First-principles data

1. Sc4As3S (Pm-3m): r2SCAN incompressibility 96 GPa
2. Ca₂BeSi₂O₇ (P4̄2₁m, tetragonal): r2SCAN incompressibility 118 GPa
3. Ag₆TcF₁₂ (R3̄, rhombohedral): r2SCAN incompressibility 59 GPa
4. MgSnP2 (I-42d): r²SCAN+rVV10 incompressibility 67 GPa
5. ilmenite-type NaNbO3 (R-3): r2SCAN incompressibility 87 GPa [measured: NaNbO3 (Pbcm): bulk modulus = 157.5 GPa (298 K)]
6. AcRh₆Sn₄ (P6̄m2, hexagonal): r2SCAN incompressibility 153 GPa
7. Ni₂Se₃ (P3̄1c, trigonal): r2SCAN incompressibility 67 GPa
8. Y₂Nb₂C₃ (C2/m, monoclinic): r2SCAN incompressibility 152 GPa
9. Cu2CdGeTe3Se (Cm): r²SCAN+rVV10 incompressibility 57 GPa
10. Zn2TiO4 (P4322): r²SCAN+rVV10 incompressibility 184 GPa [measured: Zn2TiO4 (alloy, Fd-3m): bulk modulus = 162 GPa (synchrotron XRD in a diamond-anvil cell)]
11. Mg4Al3 (P6/mmm): r²SCAN+rVV10 incompressibility 56 GPa
12. Nb2Fe3Co (P63/mmc): r2SCAN incompressibility 159 GPa
13. HfCuCd₂ (I4/mmm, tetragonal): r2SCAN incompressibility 104 GPa
14. AgNb₃O₈ (Ibam, orthorhombic): r2SCAN incompressibility 195 GPa
15. Rb₄As₃ (Cmcm, orthorhombic): r²SCAN+rVV10 incompressibility 17 GPa
16. Ta₅Ge₃B (P6₃/mcm, hexagonal): r²SCAN+rVV10 incompressibility 223 GPa
17. Li₂BeI₄ (I4̄2m, tetragonal): r²SCAN+rVV10 incompressibility 14 GPa
18. Bi₄MgO₉ (P2/c, monoclinic): r2SCAN incompressibility 91 GPa
19. La₃Cu₂Ge₄ (P6̄2m, hexagonal): r2SCAN incompressibility 84 GPa
20. Cd2Zn2Te3Se (C2): r²SCAN+rVV10 incompressibility 50 GPa
21. Sr₂ZnAl₃ (Cm, monoclinic): PBEsol incompressibility 46 GPa
22. cubic barium tin oxide: r²SCAN+rVV10 incompressibility 164 GPa [measured: bulk modulus = 176 GPa (cubic perovskite, powder, 300 K, high-pressure synchrotron x-ray diffraction)]
23. BaCu₂O₂ (I4₁/amd, tetragonal): r2SCAN incompressibility 76 GPa
24. SrCoF₅ (P2₁/c, monoclinic): r2SCAN incompressibility 64 GPa